Calculated properties

Q: What does r2SCAN-L give for Zr3Ga3Al2 (Pmmm)?
A: The atomic volume is 18.1 A^3/atom.

Task: estimate the r²SCAN result for RhNiCu3Al5 (P4mm) (+2% biaxial strain in the (100) plane).
Answer: atomic volume 12.9 A^3/atom

Q: What does rev-vdW-DF2 give for HfSn2PtS8 (P3m1)?
A: The atomic volume is 21.9 A^3/atom.

Task: estimate the HISS result for MgCrMn$_{2}$B$_{4}$ (Pmmm).
Answer: atomic volume 8.8 A^3/atom

Measurements on MgGa (I41/a) find a volume of 19.16 Å³/atom (diffraction).
Task: estimate the BEEF-vdW result for MgGa (C2/m).
Answer: atomic volume 19.9 A^3/atom

Q: What does r²SCAN give for K$_{3}$SiBr$_{7}$ (P4/mbm)?
A: The atomic volume is 32.8 A^3/atom.

Q: What does SG4 give for HgGe$_{3}$C$_{2}$ (P3m1)?
A: The atomic volume is 16.3 A^3/atom.

In the lab, unstrained Ba2ZnO3 (C2/c) shows a volume of 17.36 Å³/atom (diffraction).
Q: What does r²SCAN give for Ba2ZnO3 (Immm) (+2% uniaxial strain along [100])?
A: The atomic volume is 17.8 A^3/atom.

Q: What does rVV10 give for COTe (R3m) (at 0.5 GPa)?
A: The atomic volume is 24.9 A^3/atom.

Q: What does SevenNet-0 (machine-learned potential) give for LaAg2BiO2Se2 (P4mm)?
A: The atomic volume is 20.2 A^3/atom.

Q: What does r²SCAN give for Pt$_{2}$CoAl$_{3}$ (P4/mmm)?
A: The atomic volume is 13.3 A^3/atom.

Task: estimate the r²SCAN result for In$_{2}$Ga$_{5}$PSb$_{6}$ (R3m) (at 1 GPa).
Answer: atomic volume 28.8 A^3/atom